Computed values

Formula	Space group	System	expt.	Functional	Result
ordered In0.5Al0.5N	P3m1	-	-	PBEsol	hole mass (harmonic mean over directions) 0.407 m_e
Pd2Ni3	Immm	spins alternating (110) planes	-	LDA	largest spin moment on one atom 0.449 μB
SrCaRu2O6	I-42m	+3% uniaxial strain along [100], other dimensions held	-	SevenNet-l3i5 (machine-learned potential)	energy relative to the unstrained cell 7.098 meV/atom; uniaxial stress, positive in tension 6.195 GPa
copper nickel oxide CuNi2O3	C2/m	-2.4% [001] uniaxial strain, lateral dimensions fixed	-	SevenNet-l3i5 (machine-learned potential)	energy relative to the unstrained cell 4.613 meV/atom; uniaxial stress, positive in tension -6.659 GPa
vanadium iron oxide VFeO3	R3	same cell size and shape as CrFeO3	-	PBE	density of states within about 0.2 eV of the Fermi level 0.890 states/eV per atom; largest spin moment on one atom 3.478 μB
L10 NiFe	-	-	Fe0.5Ni0.5 (alloy, Fm-3m): saturation moment per atom = 1.69 μB (experimental value quoted from Swartzendruber et al.)	WC	magnetic moment 1.6 μB per atom
LuNaAsCl	-	2D form	-	PBEsol	mean distance to the nearest neighbour 2.767 Å; height between the outermost atoms 4.308 Å; lattice constant a 4.106 Å; mean distance from the Na site to its 3 nearest neighbours 2.756 Å
RuPtRh2Al8 intermetallic	C2/m	-	-	PET-OMat-S (machine-learned potential)	formation energy -0.6 eV per atom